DFT results

r2SCAN run on HoLi3O3 in R-3c, No. 167 finished: average volume per atom = 10.2 Å³ per atom
r2SCAN run on ZnCu2Cl4 in I-4, No. 82 finished: average volume per atom = 21.4 Å³ per atom
PBE run on BaMn2O3 in Immm finished: average volume per atom = 14.1 Å³ per atom [experiment: volume 14.23 Å³/atom (diffraction)]
r2SCAN run on NbVCo4Zn2 in P4/mmm finished: average volume per atom = 12.3 Å³ per atom
r2SCAN run on PtCeGe in Pnma, No. 62 finished: average volume per atom = 20.8 Å³ per atom
r²SCAN+rVV10 run on Zn3Se3·8H2O in P21 finished: average volume per atom = 10.0 Å³ per atom
r²SCAN+U run on double perovskite CrFeLa2O6 in P21/c, No. 14 finished: average volume per atom = 12.0 Å³ per atom
r²SCAN+rVV10 run on TlAgHgTeSe in Cmc21 finished: average volume per atom = 29.3 Å³ per atom